When fluorite-type Al2Cu (+0.5% biaxial strain parallel to (111)) is calculated with DFT-LDA, the density of states within about 0.2 eV of the Fermi level is 0.273 states/eV per atom, the mean Fermi velocity is 11.55 10⁵ m/s, the energy relative to the unstrained cell is 0.472 meV/atom and the mean in-plane stress, positive in tension is 1.093 GPa. When ordered Si0.5Sn0.5 (space group #160) (-3% biaxial strain parallel to (0001)) is calculated with SCAN, the hole mass (harmonic mean over directions) is 0.149 m_e. When ordered In0.5Al0.5Sb (space group #160) (-0.75% biaxial strain parallel to (0001)) is calculated with SCAN, the volume is 31.6 Å³/atom. When Pb2LaNbO6 (space group C2/m) (+1% biaxial strain in the (010) plane, other dimensions held) is calculated with MACE-MPA-0 (machine-learned potential), the energy relative to the unstrained cell is 2.093 meV/atom and the mean in-plane stress, positive in tension is 2.034 GPa. We ran GGA-PBE on ordered W0.25Mo0.75O3 (space group #6) (remark: doubtful: it includes the strain energy of another functional's geometry) and found that its energy of formation is -1.94 eV/atom. When vacancy-ordered double perovskite Cs2SnCl6 (space group Fm-3m) (-2% biaxial strain in the (001) plane) is calculated with rSCAN, the theoretical band gap is 3.00 eV. Experiment gives unstrained Cs2SnCl6 (Fm-3m) an optical gap of 4.89 eV (powder, diffuse reflectance). We ran GGA-PBE on CrNbCSi (space group R3m) (at 4.5 GPa) and found that its density of states within about 0.2 eV of the Fermi level is 0.890 states/eV per atom, its mean Fermi velocity is 2.682 10⁵ m/s, its spin polarisation near the Fermi level is -13.58 % and its largest spin moment on one atom is 0.369 μB. When WCrO6 (space group #6) is calculated with GGA-PBE (remark: doubtful: it includes the strain energy of another functional's geometry), the energy of formation is -1.85 eV/atom. When chalcopyrite MgSiP2 (under uniaxial strain of +1.6% in the [001] direction) is calculated with GGA-PBEsol, the lattice constant a is 5.701 Å, the lattice constant c is 10.24 Å, the density is 2.282 g/cm³, the mean distance to the nearest neighbour is 2.324 Å, the shortest distance from P to its first shell of neighbours is 2.252 Å and the longest distance from P to its first shell of neighbours is 2.252 Å. In experiments on unstrained MgSiP2 (chalcopyrite, I-42d), a = 5.721 Å (298 K) and the density is 2.296 g/cm³ (X-ray). When TlIn2P3 (space group #156) is calculated with PBE0, the theoretical smallest direct gap is 1.219 eV. When Mo2TaN3 (space group #164) (at a pressure of 1.5 GPa) is calculated with RPBE, the volume is 10.5 Å³/atom. We ran WC on PtCuAl2 (space group #8) and found that its density of states within about 0.2 eV of the Fermi level is 0.262 states/eV per atom and its mean Fermi velocity is 7.760 10⁵ m/s. We ran GGA-PBE on BeCl2 (space group #152) and found that its energy of formation is -1.41 eV/atom. Measurements on BeCl2 (phase not stated) find a formation enthalpy of -496 kJ/mol (298 K). When ordered W0.5Mo0.5O3 (space group #25) (-4.5% biaxial strain parallel to (001)) is calculated with SevenNet-0 (machine-learned potential), the energy relative to the unstrained cell is 64.80 meV/atom and the mean in-plane stress, positive in tension is -11.18 GPa. We ran GGA-PBE on a two-dimensional structure of Hf2ZrSe6 (biaxially strained in plane by +3%) and found that its ionization energy is 5.68 eV. When InAgSi2O6 (space group I-42m) is calculated with r²SCAN, the energy of formation is -1.93 eV/atom. We ran GGA-PBEsol on a two-dimensional structure of WSe2 (biaxially strained in plane by +2%) and found that its theoretical smallest direct gap is 1.438 eV. We ran GGA-PBE on ScLuAl2O6 (space group #51) and found that its density is 6.175 g/cm³, its mean distance to the nearest neighbour is 1.942 Å, its lattice constant a is 7.493 Å, its lattice constant b is 5.187 Å, its lattice constant c is 5.118 Å and its mean distance from the Sc site to its 5 nearest neighbours is 2.170 Å. When tetragonal MgH2 is calculated with GGA-PBE, the volume is 10.2 Å³/atom. In experiments on MgH2 (P42/mnm), the volume is 10.27 Å³/atom (diffraction). When Pb5HgSTe5 (space group #8) is calculated with PET-OMat-S (machine-learned potential), the energy of formation is -0.31 eV/atom. We ran PET-OMAD-S (machine-learned potential) on NbTi3Si8 (space group #25) and found that its shear modulus (Hill average) is 95.70 GPa, its Young's modulus (Hill average) is 233.3 GPa, its Poisson's ratio (Hill average) is 0.219, its longitudinal speed of sound in a polycrystal is 7.657 km/s, its transverse speed of sound in a polycrystal is 4.594 km/s and its elastic Debye temperature is 626.7 K. When CuSrLaTeO6 (space group #216) is calculated with GGA-PBE (remark: doubtful), the density of states within about 0.2 eV of the Fermi level is 0.120 states/eV per atom. We ran r²SCAN+rVV10 on VPt2Se6 (space group #164) and found that its net moment is 0.15 μB/atom. We ran GGA-PBE on CaCeZr2O7 (space group #74) (+1.5% biaxial strain parallel to (100)) and found that its theoretical band gap is 1.04 eV.